r²SCAN+rVV10 gives OsAsS (P21) a bulk elastic modulus of 184 GPa.
r²SCAN+U gives BiCuO2 (R-3m) a bulk elastic modulus of 109 GPa.
r2SCAN predicts that Sc2SbSe (Pmmn) has a bulk elastic modulus of 75 GPa.
r2SCAN gives GaAlP2 (Pna21) a bulk elastic modulus of 89 GPa.
r2SCAN predicts that hexagonal intermetallic Rb8AuIn11 (P63/m, no. 176) has a bulk elastic modulus of 13 GPa.
r2SCAN predicts that orthorhombic Mn2Ge (manganese germanide) (Pnma, no. 62) has a bulk elastic modulus of 72 GPa.
r2SCAN gives orthorhombic Sc3BN (Imm2, no. 44) a bulk elastic modulus of 103 GPa.
r²SCAN+U gives BiFeO4 (I41md) a bulk elastic modulus of 169 GPa.
r²SCAN+rVV10 gives orthorhombic CsIn2SbAs (Pmmn, no. 59) a bulk elastic modulus of 23 GPa.
r²SCAN+U predicts that Cu3HfTa3O11 (C2/c) has a bulk elastic modulus of 193 GPa.
r2SCAN gives orthorhombic ScSnSbO6 (Cmmm, no. 65) a bulk elastic modulus of 195 GPa.
r²SCAN+rVV10 predicts that monazite-type CaSO4 (P21/c, no. 14) has a bulk elastic modulus of 82 GPa. As measured, CaSO4 (orthorhombic, Cmcm) has a bulk modulus of 52.2 GPa (single crystal, 298 K, Reuss value from single-crystal elastic constants).
r²SCAN+rVV10 gives Sr3PbSe2S2 (P4/mmm) a bulk elastic modulus of 52 GPa.
r2SCAN gives D88 Ti5Si3 a bulk elastic modulus of 148 GPa. Experimentally, Ti5Si3 (P63/mcm) has a bulk modulus of 140 GPa (single crystal, Hill average of elastic constants measured by resonance).
r²SCAN+U gives cubic CsTlNi2Cr3O12 (P213, no. 198) a bulk elastic modulus of 56 GPa.
r2SCAN gives ErGa3 (Pm-3m) a bulk elastic modulus of 77 GPa.
r2SCAN predicts that cubic intermetallic TaW7 (Im-3m, no. 229) has a bulk elastic modulus of 308 GPa.
r2SCAN predicts that LaSbSiO6 (P-31c) has a bulk elastic modulus of 165 GPa.
PBEsol gives orthorhombic ordered Ta0.25Nb0.75C (Cmmm, no. 65) a bulk elastic modulus of 327 GPa.
r2SCAN predicts that orthorhombic Pd2B (palladium boride) (Pnnm, no. 58) has a bulk elastic modulus of 185 GPa.
PBEsol predicts that tetragonal intermetallic Ba2Hg (I4/mmm, no. 139) has a bulk elastic modulus of 18 GPa.
r²SCAN+U+rVV10 gives triclinic NiH10As4O16 (P-1, no. 2) a bulk elastic modulus of 35 GPa.
r2SCAN gives orthorhombic Ba2Fe4OS5 (Pmm2, no. 25) a bulk elastic modulus of 48 GPa.
r²SCAN+D4 gives rhombohedral LiSiS (R-3m, no. 166) a bulk elastic modulus of 53 GPa.